At the DFT-r2SCAN level, Ta2GaC MAX phase in P63/mmc shows a unit cell dimension a of 3.110 Å, a unit-cell parameter c of 13.56 Å, a D<sub>calc</sub> of 12.97 g cm⁻³ and a mean nearest-neighbour distance of 2.336 Å. In experiments on it, a = 3.1, c = 13.57 Å (MAX phase) and the density is 13.05 g/cm³ (theoretical density from lattice parameters).

At the r2SCAN+D3(BJ) level, TiPt2S2Se4 in P-3m1 (-1% biaxial strain in the (0001) plane) shows a unit cell dimension a of 3.593 Å, a unit-cell parameter c of 16.73 Å, a D<sub>calc</sub> of 7.260 g cm⁻³, a mean nearest-neighbour distance of 2.479 Å, a shortest Pt–X distance (X in the first shell) of 2.485 Å and a distance from Pt to its farthest first-shell neighbor of 2.489 Å.

According to DFT-r2SCAN, Ag<sub>2</sub>CeN<sub>2</sub> in P-3m1, no. 164 has a unit cell dimension a of 3.630 Å, a unit-cell parameter c of 6.622 Å, a D<sub>calc</sub> of 8.434 g cm⁻³, a mean nearest-neighbour distance of 2.411 Å, a shortest N–X distance (X in the first shell) of 2.398 Å and a distance from N to its farthest first-shell neighbor of 2.431 Å.

According to HSE06+D3, ZrTiSe<sub>2</sub>H<sub>2</sub>Br<sub>2</sub> in R3m, no. 160 (-0.75% equibiaxial strain in (0001)) has a unit cell dimension a of 3.451 Å, a unit-cell parameter c of 41.30 Å, a D<sub>calc</sub> of 5.365 g cm⁻³, a mean nearest-neighbour distance of 2.325 Å, a shortest Se–X distance (X in the first shell) of 2.575 Å and a distance from Se to its farthest first-shell neighbor of 2.706 Å.

At the r2SCAN+D3(BJ) level, TiPtTe<sub>4</sub> in P2/m, no. 10 (at a pressure of 1 GPa) shows a unit cell dimension a of 5.929 Å, a lattice parameter b of 3.929 Å, a unit-cell parameter c of 6.731 Å, a D<sub>calc</sub> of 7.979 g cm⁻³, a mean nearest-neighbour distance of 2.713 Å and a shortest Pt–X distance (X in the first shell) of 2.687 Å.

At the DFT-r2SCAN level, BaSrRu<sub>2</sub>O<sub>6</sub> in P6<sub>3</sub>/mmc, no. 194 (at a pressure of 4 GPa) shows a unit cell dimension a of 5.621 Å, a unit-cell parameter c of 9.316 Å, a D<sub>calc</sub> of 6.816 g cm⁻³, a mean nearest-neighbour distance of 2.140 Å, a shortest O–X distance (X in the first shell) of 1.961 Å and a distance from O to its farthest first-shell neighbor of 1.990 Å.

At the HSE06+D3 level, La<sub>2</sub>Te<sub>2</sub>S in R-3m, no. 166 (+3% equibiaxial strain in (0001)) shows a unit cell dimension a of 4.604 Å, a unit-cell parameter c of 30.21 Å, a D<sub>calc</sub> of 5.076 g cm⁻³, a mean nearest-neighbour distance of 3.110 Å, a shortest La–X distance (X in the first shell) of 3.097 Å and a distance from La to its farthest first-shell neighbor of 3.159 Å.

At the rVV10 level, C<sub>8</sub>H<sub>4</sub>As<sub>2</sub> in P2<sub>1</sub>/c, no. 14 shows a unit cell dimension a of 4.611 Å, a lattice parameter b of 9.676 Å, a unit-cell parameter c of 10.23 Å, a D<sub>calc</sub> of 2.011 g cm⁻³, a mean nearest-neighbour distance of 1.263 Å and a β (conventional cell) of 115.3 deg.

At the DFT-HSE06 level, In<sub>2</sub>Ga<sub>3</sub>P<sub>4</sub>As in Cm, no. 8 (ε_[100] = +2%, uniaxial) shows a unit cell dimension a of 13.56 Å, a lattice parameter b of 3.987 Å, a unit-cell parameter c of 9.858 Å, a D<sub>calc</sub> of 4.594 g cm⁻³, a mean nearest-neighbour distance of 2.424 Å and a shortest Ga–X distance (X in the first shell) of 2.363 Å.

According to DFT-r2SCAN, Mn<sub>5</sub>CuGe<sub>2</sub> in Amm2, no. 38 has a unit cell dimension a of 4.414 Å, a lattice parameter b of 5.505 Å, a unit-cell parameter c of 9.346 Å, a D<sub>calc</sub> of 7.071 g cm⁻³, a mean nearest-neighbour distance of 2.680 Å and a shortest Ge–X distance (X in the first shell) of 2.659 Å.

At the DFT-r2SCAN level, AgInTeS in I2<sub>1</sub>2<sub>1</sub>2<sub>1</sub>, no. 24 shows a unit cell dimension a of 6.082 Å, a lattice parameter b of 6.323 Å, a unit-cell parameter c of 12.03 Å, a D<sub>calc</sub> of 5.487 g cm⁻³ and a mean nearest-neighbour distance of 2.600 Å.

At the DFT-HSE06 level, MgAlInSiO<sub>6</sub> in R3, no. 146 shows a unit cell dimension a of 4.911 Å, a unit-cell parameter c of 13.76 Å, a D<sub>calc</sub> of 5.031 g cm⁻³ and a mean nearest-neighbour distance of 1.857 Å.

At the DFT-PBEsol level, EuCoZn<sub>3</sub> in Pm-3m, no. 221 (at a pressure of 15 GPa) shows a unit cell dimension a of 4.334 Å, a D<sub>calc</sub> of 8.304 g cm⁻³, a mean nearest-neighbour distance of 2.346 Å and an average distance from the Eu site to its 12 nearest neighbors of 3.064 Å.

At the DFT-HSE06 level, Pb<sub>3</sub>SnS<sub>4</sub> in C2/c, no. 15 (ε_[001] = -1.5%, uniaxial) (remark: doubtful: two programs disagree under PBEsol) shows a unit cell dimension a of 14.61 Å.

At the DFT-r2SCAN level, InAl<sub>3</sub>BAs<sub>5</sub> in R3m, no. 160 shows a unit cell dimension a of 3.961 Å, a unit-cell parameter c of 48.99 Å, a D<sub>calc</sub> of 4.350 g cm⁻³ and a mean nearest-neighbour distance of 2.369 Å.

According to DFT-PBEsol, Ir<sub>5</sub>CoAl<sub>4</sub> in P4/mmm, no. 123 (-0.5% equibiaxial strain in (001)) has a unit cell dimension a of 2.956 Å, a unit-cell parameter c of 15.08 Å, a D<sub>calc</sub> of 14.22 g cm⁻³, a mean nearest-neighbour distance of 2.558 Å, a shortest Al–X distance (X in the first shell) of 2.537 Å and a distance from Al to its farthest first-shell neighbor of 3.050 Å.

According to DFT-r2SCAN, PbSn4Te5 in R-3m has a unit cell dimension a of 4.530 Å, a unit-cell parameter c of 55.51 Å, a D<sub>calc</sub> of 6.667 g cm⁻³ and a mean nearest-neighbour distance of 3.195 Å.

According to r2SCAN+D3(BJ), Sr<sub>3</sub>Bi<sub>2</sub>Se<sub>6</sub> in R-3m, no. 166 (ε_[1-100] = +1.2%, uniaxial) has a unit cell dimension a of 4.333 Å, a unit-cell parameter c of 61.12 Å, a D<sub>calc</sub> of 5.832 g cm⁻³, a mean nearest-neighbour distance of 3.010 Å, a shortest Se–X distance (X in the first shell) of 2.879 Å and a distance from Se to its farthest first-shell neighbor of 3.140 Å.

At the DFT-r2SCAN level, Sb<sub>2</sub>O<sub>5</sub> in C2/c, no. 15 shows a unit cell dimension a of 12.69 Å, a lattice parameter b of 4.802 Å, a unit-cell parameter c of 5.451 Å, a D<sub>calc</sub> of 6.662 g cm⁻³, a mean nearest-neighbour distance of 1.946 Å and a β (conventional cell) of 103.8 deg. Measurements on it find a = 12.65, b = 4.78, c = 5.42 Å (powder, X-ray diffraction, on the paper's own axes) and a density of 6.7 g/cm³.

According to DFT-r2SCAN, CoPdAu<sub>2</sub>In in P3m1, no. 156 has a unit cell dimension a of 4.309 Å, a unit-cell parameter c of 5.672 Å, a D<sub>calc</sub> of 12.27 g cm⁻³, a mean nearest-neighbour distance of 2.677 Å, a shortest Au–X distance (X in the first shell) of 2.586 Å and a distance from Au to its farthest first-shell neighbor of 2.928 Å.

At the HSE06+D3 level, C28H18N6 in P-1 shows a unit cell dimension a of 7.028 Å, a lattice parameter b of 8.473 Å, a unit-cell parameter c of 9.915 Å, a D<sub>calc</sub> of 1.411 g cm⁻³ and a mean nearest-neighbour distance of 1.158 Å. In experiments on it, a = 7.045, c = 9.768 Å (single crystal, 273 K, single-crystal X-ray diffraction, on the paper's own axes).

According to DFT-PBEsol, Heusler NbCo2Al in Fm-3m (spins parallel) has a unit cell dimension a of 5.890 Å, a D<sub>calc</sub> of 7.727 g cm⁻³ and a mean nearest-neighbour distance of 2.551 Å. In the lab, NbCo2Al (Fm-3m) shows a = 5.935 Å.

According to DFT-PBEsol, CoGaGe in P4/nmm, no. 129 (-2.4% equibiaxial strain in (001)) has a unit cell dimension a of 3.826 Å, a unit-cell parameter c of 5.529 Å, a D<sub>calc</sub> of 8.260 g cm⁻³, a mean nearest-neighbour distance of 2.438 Å, a shortest Ge–X distance (X in the first shell) of 2.420 Å and a distance from Ge to its farthest first-shell neighbor of 3.056 Å.

According to DFT-HSE06, Cu<sub>2</sub>HgSiS<sub>2</sub>TeSe in P1, no. 1 has a unit cell dimension a of 5.714 Å, a lattice parameter b of 5.724 Å, a unit-cell parameter c of 6.721 Å, a D<sub>calc</sub> of 5.822 g cm⁻³, a mean nearest-neighbour distance of 2.311 Å and a shortest Te–X distance (X in the first shell) of 2.510 Å.